Simulation summary

Task: estimate the MACE-MPA-0 (machine-learned potential) result for B3 beryllium sulfide (+1.5% uniaxial strain along [001]).
Answer: volume 14.4 Å³ per atom

Experimentally, unstrained AgCl (Fm-3m) has a smallest direct gap of 5.15 eV (single crystal, direct transition at zone centre).
Task: estimate the DFT (PBE) result for rock-salt AgCl in Fm-3m (+1.6% uniaxial strain along [001]).
Answer: computed smallest direct gap 2.890 eV

Experimentally, Sc (P63/mmc) has a volume of 25.00 Å³/atom (diffraction).
Q: What does DFT (PBE) give for scandium in No. 191?
A: The volume is 24.5 Å³ per atom.

Task: estimate the revTPSS result for PtPdSi2 in Pmn21.
Answer: computed band gap 0.00 eV

Task: estimate the DFT (PBE) result for titanium orthosilicate in No. 113 (on the lattice of GeSiO4).
Answer: mean distance to the nearest neighbour 1.792 Å and mean distance from the Ti site to its 6 nearest neighbours 1.929 Å

In the lab, Pt (Fm-3m) shows a volume of 15.08 Å³/atom (diffraction).
Q: What does vdW-DF2 give for platinum?
A: The volume is 17.4 Å³ per atom.

Task: estimate the DFT (PBEsol) result for Ti4N4SO in No. 8 (remark: doubtful).
Answer: hole mass (harmonic mean over directions) 3.285 m_e

Q: What does MEAM (force field) give for TiNi4Al in F-43m?
A: The volume is 12.3 Å³ per atom.

Q: What does PET-OMat-S (machine-learned potential) give for Ga8N5P3 in No. 156 (remark: without LO-TO splitting)?
A: The highest zone-center phonon frequency is 630 cm⁻¹.

Experimentally, HfSiO4 (I41/amd) has a highest zone-centre phonon of 1022 cm⁻¹ (powder, Raman spectroscopy).
Task: estimate the PET-OMat-S (machine-learned potential) result for hafnium silicate in No. 141 (remark: without LO-TO splitting).
Answer: highest zone-center phonon frequency 991 cm⁻¹

Task: estimate the DFT (PBEsol) result for NiAg2Al3 in No. 123.
Answer: volume 14.6 Å³ per atom

Q: What does PBE+D3(BJ) give for InB5N4P2 in No. 156?
A: The density of states within about 0.4 eV of the Fermi level is 0.254 states/eV per atom.